C4H6CuN6Na2O4 (P2/c): calculated and measured properties

Volume. Calculations give 10.62 Å³/atom with r2SCAN+rVV10. Measurements give 11.10 Å³/atom (150 K, diffraction).